PBEsol predicts that In4Al2AsP5 in P3m1 has a vt (polycrystal) of 2.842 km/s and a Debye temperature derived from elastic moduli of 326.9 K. optB86b-vdW predicts that B2PAs in P-4m2 (+1.5% biaxial strain in the (100) plane) has a V/N of 13.1 Å3/atom. PBEsol predicts that Fe2Al3Ga in C2 ((001) plane strained biaxially by +1%) has a ΔE vs. the undeformed cell of 2.436 meV atom⁻¹ and an avg. in-plane stress (+ = tension) of 3.036 GPa. WC predicts that Nb11Cu in Immm has a density of states within about 0.4 eV of the Fermi energy of 1.140 states/eV per atom. HSE06 gives TiTa2Al4 in I4/mmm a computed E_gap of 0.00 eV. HLE16 gives PbMgCd2Zn2Se6 in Cm (remark: doubtful) an orientationally averaged effective hole mass (harmonic average) of 2.697 m_e. rev-vdW-DF2 predicts that Sn3TeSe5 in R3 (same cell size and shape as Pt3TeSe5) has a density of states within about 0.2 eV of the Fermi energy of 0.272 states/eV per atom. PBEsol predicts that PbCd3SSe3 in Pmm2 has an effective mass of electrons of 0.47 m_e. r2SCAN+rVV10 gives GeSbTe3 in P21/m (at 0.5 GPa) a frequency of the lowest Γ-point optical mode (negative values denote imaginary frequencies) of 40.72 cm^-1. PET-OMAD-S+D3(BJ) (machine-learned potential) predicts that Te4AsP3Se2 in Cm has a heat of formation of 0.02 eV/atom. optB88-vdW gives CaGa2S2Se2 in Cccm an orientationally averaged effective hole mass (harmonic average) of 0.679 m_e. PBEsol gives D022 VPt3 in I4/mmm (remark: without LO-TO splitting) a highest optical phonon frequency at Γ of 182 cm^-1. r2SCAN+rVV10 gives InGaAlP3 in P6_3mc a heat of formation of -0.49 eV/atom. rigid-ion Morse (force field) gives CaGe2O5 in P-1 ((100) plane strained biaxially by +1%) (remark: without LO-TO splitting) a highest optical phonon frequency at Γ of 936 cm^-1. PBEsol gives α′-Ag3In a λ of 0.305 and an electronic mean free path at T = 300 K of 18.47 nm. PET-OMat-S (machine-learned potential) gives cubic perovskite BaFeO3 a V/N of 13.1 Å3/atom. In the lab, BaFeO3 (R3m) shows a volume of 13.08 Å³/atom (293 K, diffraction).